We ran r2SCAN+D3(BJ)-ATM on Ti₃Zr₂Ge₄(010) (space group P2₁/c, #14) (13.8 Å thick layer) (remark: doubtful: it includes the strain energy of another functional's geometry) and found that its surface energy σ is 2.40 J m-2.
When boron-site oxygen (OB) in CrB-type nickel monoboride (8.33% O doping) is calculated with PBEsol, the average DOS within approximately ±0.4 eV of the Fermi level is 0.384 states/eV per atom.
We ran r2SCAN on Pt₄NiRu (space group Amm2, #38) and found that its theoretical density is 17.87 g/cm3, its mean nearest-neighbour (NN) spacing is 2.672 Å, its unit-cell parameter a is 4.546 Å, its unit-cell parameter b is 2.725 Å, its unit-cell parameter c is 14.10 Å and its mean separation ⟨d⟩ between nickel and its 12 closest neighbors is 2.720 Å.
When AlZn₂AgLa₄(101̄0) (space group R3̄m, #166) (4.6 Å thick layer) is calculated with r2SCAN, the mean nearest-neighbour (NN) spacing is 3.017 Å, the film thickness measured between the outermost atomic centers is 3.368 Å and the minimum atomic pair distance r_min is 2.801 Å.
When AlInTeS₂ (space group Cm, #8) is calculated with rVV10, the hole effective mass mh* harmonically averaged over directions is 0.523 m_e, the polycrystalline shear modulus in the Voigt-Reuss-Hill approximation is 14.25 GPa, the Young's modulus (Voigt–Reuss–Hill average) is 37.45 GPa, the frequency of the highest optical mode at Γ in the computed cell is 451.7 1/cm, the InAlS₃–InAlTe₃ mixing energy (Cmc21 endmembers as reference) is 48.33 meV atom⁻¹ and the Voigt-Reuss-Hill Poisson ratio ν_VRH is 0.314.
When a free-standing 2D crystal of InGeS₃ (space group P3̄1m, #162) (1-layer) is calculated with MS0 (remark: doubtful: it includes the strain energy of another functional's geometry), the formation energy is -0.47 eV atom⁻¹.
When PtCaH₄(100) (space group Immm, #71) (5.8 Å thick layer) is calculated with TM, the E_vac − E_VBM is 4.86 eV.
When Ga₂InBAs₄(112̄0) (space group R3m, #160) (5.9 Å thick layer) is calculated with r2SCAN, the calculated minimum direct energy gap is 0.356 eV.
When the (100) surface of MnCu4S5 (space group I-4) (16.2 Å film) is calculated with r2SCAN, the net spin moment is 0.15 μ_B/atom.
When the neutral lead self-interstitial (Pbᵢ) in PbSrTeO₆ (space group P312, #149) (periodic cell with 27 atoms) is calculated with revPBE0+SOC, the calculated largest gap near EF is 3.205 eV and the calculated highest occupied to lowest unoccupied eigenvalue gap is 3.205 eV.
When Al substituting for In in Y4Zn3In (space group R-3m) (1 in 4) is calculated with r2SCAN, the average DOS within approximately ±0.4 eV of the Fermi level is 0.693 states/eV per atom.
We ran SevenNet-0 (machine-learned potential) on AgGaSe2 (space group Pna21) and found that its formation energy is -0.47 eV atom⁻¹. When AgGaSe2 (I-42d) is measured, the formation enthalpy is -239.4 kJ/mol (298 K, EMF).
When zirconium-site titanium (TiZr) in Ru₃ZrC (space group Pm3̄m, #221) (substituted fraction x = 1/8) is calculated with OFR2 (remark: doubtful: it includes the strain energy of another functional's geometry), the substitution energy E_sub is 0.64 eV.
When AlCrF₆(112̄0) (space group R3̄, #148) (9.9 Å thick layer) is calculated with SevenNet-0 (machine-learned potential), the surface energy σ is 0.81 J m-2.
When a neutral Hf vacancy in HfAlC2 (space group P4/mmm) (32-atom cell, from the pure elements) is calculated with MS-PBEl (remark: doubtful: it includes the strain energy of another functional's geometry), the formation energy E_f is 8.26 eV.
We ran PBEsol on Ti4VN4 (space group I4/m) and found that its formation energy is -1.72 eV atom⁻¹.
When aluminum-site lead (PbAl) in Al₂Pd (space group Fm3̄m, #225) (6.25% Pb doping) is calculated with HSE06, the average DOS within approximately ±0.4 eV of the Fermi level is 0.334 states/eV per atom.
We ran rev-vdW-DF2 on ZnRh₂Ba(112̄0) (space group R3m, #160) (4.4 Å thick layer) (remark: doubtful: it includes the strain energy of another functional's geometry) and found that its surface energy σ is 1.27 J m-2.
When niobium-site titanium (TiNb) in niobium gallium carbide MAX phase (substituted fraction x = 1/16) is calculated with r2SCAN, the average DOS within approximately ±0.4 eV of the Fermi level is 0.384 states/eV per atom.
When La₂MgCa(110) (space group P4/mmm, #123) (11.3 Å thick layer) is calculated with HSE03+SOC, the WF is 2.94 eV.
When RuBa₃NaO₆ (space group R3̄c, #167) is calculated with HSE06 (remark: not the ground state), the calculated largest gap near EF is 2.490 eV, the calculated highest occupied to lowest unoccupied eigenvalue gap is 2.490 eV and the maximum site-projected spin moment is 1.853 μB.
When a sheet of NiC4N2H8O4 (space group C2/m) (1 layer) is calculated with r2SCAN, the net spin moment is 0.11 μ_B/atom.
We ran HSE06 on AlZr₄ (space group I4/m, #87) and found that its calculated E_gap is 0.00 eV.
We ran r2SCAN on Al₂CoPt₃Pd₃ (space group Cm, #8) (remark: doubtful: the run may have ended in a false, metastable or unconverged electronic or spin state) and found that its unit-cell parameter a is 10.65 Å, its unit-cell parameter b is 4.027 Å, its unit-cell parameter c is 8.027 Å and its β angle of the conventional unit cell is 131.5 degrees.
When lead-site bismuth (BiPb) (next to 6 Te) in Sn₃Pb₃SeTe₅ (space group P2/m, #10) (substituted fraction x = 1/6) is calculated with LAK (remark: doubtful: it includes the strain energy of another functional's geometry), the substitution energy E_sub is 1.51 eV.
When selenium-site arsenic (As_{Se}) (site 4 of 5) in VMo₃S₃Se₅ (space group P3m1, #156) (substituted fraction x = 1/15) is calculated with HSE06+D3(BJ) (remark: doubtful: the cells may be in different spin or electronic states, so their differences needn't come from the stated change), the near-EF spin polarization is 28.22 % and the net spin magnetisation per cell is 2.528 μB.
When a free-standing 2D crystal of Sb₂SSeTe (space group Cm, #8) (2-layer) is calculated with r2SCAN+D4 (remark: doubtful), the CBM depth below vacuum is 5.09 eV.
We ran r2SCAN on tungsten-site zirconium (Zr_{W}) in VTi₂WC₄ (space group R3̄m, #166) (substituted fraction x = 1/4) and found that its substitution energy E_sub is -1.54 eV.
We ran BEEF-vdW on the (100) surface of TaNbW6 (space group Imm2) (7.9 Å film) (remark: doubtful: it includes the strain energy of another functional's geometry) and found that its surface energy σ is 3.91 J m-2.
We ran r2SCAN+D3(BJ) on strontium orthostannate (space group Pbam, #55) and found that its calculated largest gap near EF is 3.062 eV and its calculated highest occupied to lowest unoccupied eigenvalue gap is 3.062 eV. In the lab, Sr2SnO4 (Cmce) shows an optical gap of 4.6 eV (roughly, at an unstated temperature, by optical absorption).
When a neutral rhodium monovacancy (VRh) in RhMoNbTa (space group F4̄3m, #216) (periodic cell with 32 atoms) is calculated with OFR2, the average DOS within approximately ±0.4 eV of the Fermi level is 0.845 states/eV per atom.
When MgCdZn4S2Se4 (space group P1) is calculated with GLLB-SC, the calculated E_gap is 2.60 eV.